MS2 gives a P-for-Se substitution (site 3 of 4) in a sheet of VPtSe4 (vanadium platinum selenide) (P doping level: 12.5%) a computed width of the largest electronic gap close to E_F of 0.275 eV and a computed E_gap (HOMO-LUMO) of 0.275 eV. PBEsol predicts that a Ga-for-Ge substitution (site 1 of 2) in HgAg4Ge2S7 (Cc) (substitution level 1/4) has a computed width of the largest electronic gap close to E_F of 0.430 eV and a computed E_gap (HOMO-LUMO) of 0.000 eV. LDA gives HgCd2SeTe2 (C2) a computed width of the largest electronic gap close to E_F of 0.431 eV and a computed E_gap (HOMO-LUMO) of 0.431 eV. SG4 predicts that a Rh-for-As substitution in rhombohedral As2Te3 (substitution level 1/14) has a computed width of the largest electronic gap close to E_F of 0.310 eV and a computed E_gap (HOMO-LUMO) of 0.310 eV. In the lab, undoped As2Te3 (C2/m) shows a band gap of 1.0 eV (298 K). PBEsol+D3 gives a neutral In self-interstitial in In2TeSe (P-3m1) (32-atom host supercell) a computed width of the largest electronic gap close to E_F of 0.252 eV and a computed E_gap (HOMO-LUMO) of 0.000 eV. DD-r²SCANH gives a neutral Se self-interstitial in Zn3Be2SSe4 (I-4m2) (50-atom host supercell) a computed width of the largest electronic gap close to E_F of 3.363 eV and a computed E_gap (HOMO-LUMO) of 3.363 eV. vdW-DF-cx predicts that HSbS2 (P-1) has a computed width of the largest electronic gap close to E_F of 1.225 eV and a computed E_gap (HOMO-LUMO) of 1.225 eV. HSE06 predicts that a neutral vacancy on the Zn sublattice (site 4 of 6) in Zn3SSe2 (P3m1) (36-atom host supercell) (remark: doubtful: the moment doesn't fit the electron count, so bands are partly filled on this k-mesh) has a computed width of the largest electronic gap close to E_F of 2.481 eV, a computed E_gap (HOMO-LUMO) of 0.000 eV, a total spin moment per cell of 0.500 Bohr magnetons and a highest spin moment of any atom of 0.065 Bohr magnetons. HSE06 gives Ga2MnWO8 (gallium manganese tungsten oxide) (Cmmm) a computed width of the largest electronic gap close to E_F of 1.960 eV, a computed E_gap (HOMO-LUMO) of 1.960 eV and a highest spin moment of any atom of 2.726 Bohr magnetons. r²SCANh gives a neutral Se vacancy in ZrSSe (P63mc) (24-atom cell) (remark: doubtful: a hybrid seldom loses a moment, so this one has probably kept a false state from its start) a computed width of the largest electronic gap close to E_F of 0.892 eV, a computed E_gap (HOMO-LUMO) of 0.155 eV, a total spin moment per cell of 0.000 Bohr magnetons and a highest spin moment of any atom of 0.037 Bohr magnetons. Experiment gives undoped ZrSSe (alloy, P-3m1) a band gap of 1.32 eV (optical absorption). SCAN0 gives a Cu-for-Cd substitution (site 2 of 2) in BeCd3O4 (beryllium cadmium oxide) (Pmn2_1) (substitution level 1/12) a computed width of the largest electronic gap close to E_F of 2.832 eV, a computed E_gap (HOMO-LUMO) of 2.832 eV, a total spin moment per cell of 1 Bohr magnetons and a highest spin moment of any atom of 0.823 Bohr magnetons. LC-ωPBE+SOC predicts that a Bi-for-Sb substitution (site 1 of 2) in Sn2Zn2AsSb3 (C2) (substitution level 1/12) has a computed width of the largest electronic gap close to E_F of 4.559 eV and a computed E_gap (HOMO-LUMO) of 4.559 eV. r2SCAN predicts that an In-for-Cd substitution in CdZn4Te5 (cadmium zinc telluride) (Cm) (substitution level 1/5) has a computed width of the largest electronic gap close to E_F of 1.364 eV and a computed E_gap (HOMO-LUMO) of 0.000 eV. r²SCAN+rVV10 predicts that a neutral Tl vacancy (site 1 of 2) in Tl2O (R-3m) (24-atom cell) has a computed width of the largest electronic gap close to E_F of 0.407 eV and a computed E_gap (HOMO-LUMO) of 0.000 eV. LDA predicts that a H-for-O substitution (next to 2 Cd, 1 Ga and 1 In) in CdInGaO4 (cadmium indium gallium oxide) (Cm) (substitution level 1/16) has a computed width of the largest electronic gap close to E_F of 0.608 eV and a computed E_gap (HOMO-LUMO) of 0.000 eV. HSE06 predicts that Mg substituting for Zn in chalcopyrite ZnSiP2 (I-42d) (1 in 8) (remark: doubtful) has a computed width of the largest electronic gap close to E_F of 2.004 eV. In the lab, undoped ZnSiP2 (chalcopyrite, I-42d) shows a band gap of 2.15 eV (single crystal, 77 K, pseudodirect, lowest of three valence bands, polarized optical absorption). HSE06 predicts that a Sr-for-Na substitution in Na2KBO3 (Pmmn) (substitution level 1/8) has a computed width of the largest electronic gap close to E_F of 3.893 eV and a computed E_gap (HOMO-LUMO) of 0.000 eV. B3LYP gives GeHfO3 (R3m) a computed width of the largest electronic gap close to E_F of 5.255 eV and a computed E_gap (HOMO-LUMO) of 5.255 eV. r²SCAN+rVV10 predicts that neutral S on the Te site (site 1 of 4) in SnPb5S2Te4 (Pm) (24-atom host supercell) has a computed width of the largest electronic gap close to E_F of 0.515 eV and a computed E_gap (HOMO-LUMO) of 0.515 eV. HSE06 predicts that a neutral O vacancy in Cd2SiO4 (Fddd) (28-atom cell) has a computed width of the largest electronic gap close to E_F of 2.534 eV and a computed E_gap (HOMO-LUMO) of 2.534 eV. r²SCAN+rVV10 predicts that a neutral Y vacancy in YGaF6 (Fm-3m) (32-atom cell) has a computed width of the largest electronic gap close to E_F of 7.122 eV and a computed E_gap (HOMO-LUMO) of 0.000 eV. HSE06 gives AlGa5P5As (P1) a computed width of the largest electronic gap close to E_F of 1.255 eV and a computed E_gap (HOMO-LUMO) of 1.255 eV. HSE06 predicts that a 2D sheet of MoSSe has a computed width of the largest electronic gap close to E_F of 2.056 eV and a computed E_gap (HOMO-LUMO) of 2.056 eV. HSE06 gives neutral Zn on the S site (site 1 of 6) in Zn7CdS6Se2 (P3m1) (48-atom host supercell) a computed width of the largest electronic gap close to E_F of 1.508 eV and a computed E_gap (HOMO-LUMO) of 0.000 eV. HSE06 gives a neutral N vacancy (next to 2 Al and 3 Mg) in Mg3InAlN4 (Cc) (36-atom cell) a computed width of the largest electronic gap close to E_F of 1.965 eV and a computed E_gap (HOMO-LUMO) of 0.000 eV. HLE16 gives a Cl-for-S substitution in a sheet of SrS2O6 (Cl doping level: 25%) (remark: doubtful) a computed width of the largest electronic gap close to E_F of 2.897 eV. HSE06 gives a neutral Rb self-interstitial in RbCuC2 (rubidium copper carbide) (P4_2/mmc) (32-atom host supercell) a computed width of the largest electronic gap close to E_F of 3.005 eV and a computed E_gap (HOMO-LUMO) of 0.000 eV. PBEsol gives Br substituting for I in Fr2YInI6 (Fm-3m) (1 in 24) a computed width of the largest electronic gap close to E_F of 2.111 eV and a computed E_gap (HOMO-LUMO) of 2.111 eV. HSE06 gives an As-for-B substitution in wurtzite BP (substitution level 1/24) a computed width of the largest electronic gap close to E_F of 0.684 eV. Experiment gives undoped BP (F-43m) a band gap of 2.0 eV (300 K). DD-RSH-CAM gives Cu2HgI4 (copper mercury iodide) (P-42m) (remark: doubtful) a computed width of the largest electronic gap close to E_F of 2.054 eV. When Cu2HgI4 (I-42m) is measured, the band gap is 1.96 eV (film, optical measurement). HSE06 predicts that chalcopyrite AlAgSe2 has a computed width of the largest electronic gap close to E_F of 2.317 eV and a computed E_gap (HOMO-LUMO) of 2.317 eV. In experiments on AlAgSe2 (I-42d), the band gap is 2.55 eV (chalcopyrite). WC gives V2OF4 (P-1) a computed width of the largest electronic gap close to E_F of 0.523 eV and a computed E_gap (HOMO-LUMO) of 0.523 eV.